DFT results

At the r2SCAN+D3(BJ) level, wurtzite indium(III) arsenide in P6<sub>3</sub>mc (remark: without LO-TO splitting) shows a maximum zone-center phonon frequency (no LO-TO splitting) of 217 1/cm. As measured, InAs (P63mc) has a highest zone-centre phonon of 217.2 cm⁻¹ (nanostructure, 78 K, Raman scattering).
At the r²SCAN level, InGaPAs in P3m1 shows a calculated energy band gap of 0.54 eV.